Computed values

PBE0 gives Sc3Si2N3O4 (No. 119) a computed smallest valence-to-conduction band gap at the same k-point of 4.223 eV.
DFT-PBE predicts that Sn3GeSi2 (No. 156) ((10-10) in-plane biaxial strain of +0.5%) has an energy relative to the unstrained structure of 0.331 meV per atom and a half-trace of the in-plane stress tensor (compression negative) of 0.514 GPa.
PBE+U gives CaFeF4 (I4/mcm) a lattice parameter along the a axis of 5.485 Å and a lattice constant c of 10.73 Å.
Tersoff (force field) predicts that GeSi2 (No. 156) (uniaxial strain ε = -2% along [0001]) has an atomic volume of 21 Å³/atom.
PET-OMAD-S (machine-learned potential) predicts that NaLiAl2Se4 (No. 123) has a C44 of 29.20 GPa.
RPBE predicts that Ga5Al2N7 (No. 166) (remark: doubtful: it includes the strain energy of another functional's geometry) has a ΔEf of -0.3 eV/atom.
DFT-PBEsol gives Ag2Cu7Sn2In (P3m1) (remark: doubtful: it includes the strain energy of another functional's geometry) a ΔEf of 0.0 eV/atom.
SevenNet-l3i5 (machine-learned potential) predicts that Hf2NbVN4 (C2/m) (-1.6% uniaxial strain along [010]) has an energy relative to the unstrained structure of 2.139 meV per atom and a uniaxial tensile stress (negative in compression) of -3.943 GPa.
DFT (LDA) predicts that CdHgSe2 (No. 115) ((001) in-plane biaxial strain of -1.5%) (remark: without LO-TO splitting) has a highest-frequency Γ mode without LO–TO splitting of 196 cm-1.
Experiment gives unstrained BaTiO3 (P4mm) a smallest direct gap of 3.05 eV (298 K, optical absorption). DFT-PBE predicts that orthorhombic BTO ((001) in-plane biaxial strain of -1.6%) has a computed smallest valence-to-conduction band gap at the same k-point of 2.950 eV.
DFT-PBEsol predicts that HfWO5 (No. 6) ((001) in-plane biaxial strain of +1%) has a lattice parameter along the a axis of 3.914 Å, a b of 3.833 Å, a lattice constant c of 6.545 Å, a volumetric mass density of 7.590 g/cc, an average nearest-neighbour interatomic distance of 1.898 Å and a minimum distance from O to its nearest neighbors of 1.795 Å.
DFT-PBE predicts that InGaPSb (No. 25) ((100) in-plane biaxial strain of +1.2%) (remark: without LO-TO splitting) has a highest-frequency Γ mode without LO–TO splitting of 284 cm-1.
WC gives Sn2GeC (Pm) a ΔEf of 0.5 eV/atom.
DFT-PBEsol gives Ni6Si2Ge (No. 174) an atomic volume of 11 Å³/atom.
DFT (LDA) predicts that magnesium telluride (No. 216) (pressure: 3 GPa) has a H − HWZ of -0.030 meV per atom.
DFT-PBE gives Sn3SiO8 (No. 148) (uniaxial strain ε = +1% along [11-20]) an energy relative to the unstrained structure of 0.875 meV per atom and a uniaxial tensile stress (negative in compression) of 2.884 GPa.
PBE+D3(BJ) predicts that AlBNP (No. 187) (-2.4% (0001) biaxial strain, out-of-plane dimension fixed) has a min. optical phonon freq. at Γ (imag. as negative) of 51.39 cm-1.
MACE-MPA-0 (machine-learned potential) gives CdSc2SnO6 (P-6m2) (at 9 GPa) an atomic volume of 13 Å³/atom.
DFT-PBE gives BiAl3O6 (No. 6) a me* of 0.70 mₑ.
HSE06@PBE gives InGaPAs (No. 25) ((100) in-plane biaxial strain of -0.5%) a computed bandgap energy of 0.8 eV.
PBE+U predicts that Sr2NiTl2O6 (No. 139) has a net spin moment of 0.0 μB/atom.
DFT-PBEsol predicts that AgCu2Al (No. 44) (uniaxial strain ε = -0.8% along [001]) has a lattice parameter along the a axis of 3.721 Å, a b of 3.758 Å, a lattice constant c of 23.00 Å, a volumetric mass density of 8.113 g/cc, an average nearest-neighbour interatomic distance of 2.612 Å and a minimum distance from Ag to its nearest neighbors of 2.644 Å.
PET-OMat-S (machine-learned potential) gives CsRbIn2Cl6 (No. 216) a ΔEf of -1.6 eV/atom.
DFT-PBE predicts that Sr2ZrNbO6 (No. 123) has a ΔEf of -3.0 eV/atom.
DFT-PBEsol gives WMoGeSi3 (Amm2) an atomic volume of 14 Å³/atom.
DFT-PBE gives cubic perovskite barium zirconate (+0.75% [001]/[110] shear strain) (remark: doubtful) a harmonic average of the effective mass of holes over crystal directions of 1.230 mₑ.
DFT-PBEsol gives CoPtNi (No. 156) an atomic volume of 12 Å³/atom.
DFT-r2SCAN predicts that cubic hafnia (remark: doubtful: it includes the strain energy of another functional's geometry) has a ΔE vs. anatase of 54.59 meV per atom.
As measured, unstrained Cs2LiYCl6 (Fm-3m) has a volume of 28.82 Å³/atom (diffraction). MACE-MPA-0 (machine-learned potential) predicts that elpasolite CLYC (No. 225) ((110) in-plane biaxial strain of +1%) has an atomic volume of 31 Å³/atom.
DFT-PBEsol predicts that Ga2Al2GeO8 (No. 12) (pressure: 3 GPa) has an atomic volume of 10 Å³/atom.
In experiments on LaFe4As12 (Im-3), a = 8.325 Å (filled skutterudite). DFT-PBE gives filled skutterudite LaFe4As12 a volumetric mass density of 7.136 g/cc, an average nearest-neighbour interatomic distance of 2.415 Å, a lattice parameter along the a axis of 8.373 Å and an average distance from the As site to its 4 nearest neighbors of 2.494 Å.
DFT-PBE predicts that TiSnSi2O8 (No. 71) (remark: without LO-TO splitting) has a highest-frequency Γ mode without LO–TO splitting of 812 cm-1.